First-principles data

orthorhombic NiGe(010) surface, film thickness 6.9 Å by r2SCAN → surface formation energy 1.6 J m-2
tetragonal NiCo₂Fe in P4/mmm by PET-OMat-S (machine-learned potential) → second-order elastic constant C44 132.1 GPa
tetragonal CaLu₂S₄ in I4₁/amd, Zn_Ca, substitution level 1/4 by PET-OMat-S+D3(BJ) (machine-learned potential) → energy of substitution 2.8 eV
orthorhombic RuAsP(100) surface in Pmn2₁, film thickness 5.8 Å by LDA (remark: doubtful: it includes the strain energy of another functional's geometry) → surface formation energy 2.0 J m-2
tetragonal Al₂GaInN₄ in P4̄2m, C_N, substitution level 1/16 by PBE0@PBE → net spin magnetic moment per cell 1 Bohr magnetons, maximum site-projected spin moment 0.161 Bohr magnetons
Zn2GaAl3O8 in R-3m by PBE → a 5.810 angstrom, unit-cell edge length c 14.41 angstrom, D_calc 4.843 g/cm^3, mean nearest-neighbour distance 1.948 angstrom, mean Al–neighbor distance (6 nearest neighbors) 1.939 angstrom
AlN, sheet by revTPSS → ionization potential (IP) 5.4 eV
2H-SnS₂, 2D form, layer count 4 by r2SCAN → ionization potential (IP) 7.0 eV [observed: SnS2 (P-3m1): ionisation energy = 6.44 eV (single crystal, 300 K, slight surface contamination, possible band bending, XPS)]
monoclinic TiZrCl₈ in P2 by PBE+D3(BJ) (remark: doubtful) → direction-averaged hole mass mh (harmonic mean) 1.938 mₑ
Ba2ZrSnO6 in P4/mmm, neutral H interstitial, 30-atom cell, from the pure elements by PBEsol → E_form 2.4 eV
monoclinic CdNiPt₂(010) surface in C2/m, film thickness 8.3 Å by PET-OMat-S (machine-learned potential) → surface formation energy 1.5 J m-2
orthorhombic VMnLiO₄ in Cmcm by r2SCAN (remark: not the ground state) → volume per atom 11 Å^3/atom [observed: volume = 11.45 Å³/atom (297 K, diffraction)]
monoclinic TiZr₂Se₆ in C2/m, 2D form, 1-layer-thick film by rev-vdW-DF2 → ionization potential (IP) 5.5 eV
tetragonal CaC₂(110) surface, film thickness 8.1 Å by PBEsol → ionization potential (IP) 4.9 eV
α-cristobalite SiO₂ in P4₁2₁2 by PBEsol → volume per atom 15 Å^3/atom [observed: volume = 14.11 Å³/atom (10 K, diffraction)]
alpha-NaVO3 in C2/c, (001) surface, 5.6 Å film by PBE → mean nearest-neighbour distance 1.817 angstrom, slab thickness between the outermost nuclei 6.024 angstrom, smallest interatomic separation 1.611 angstrom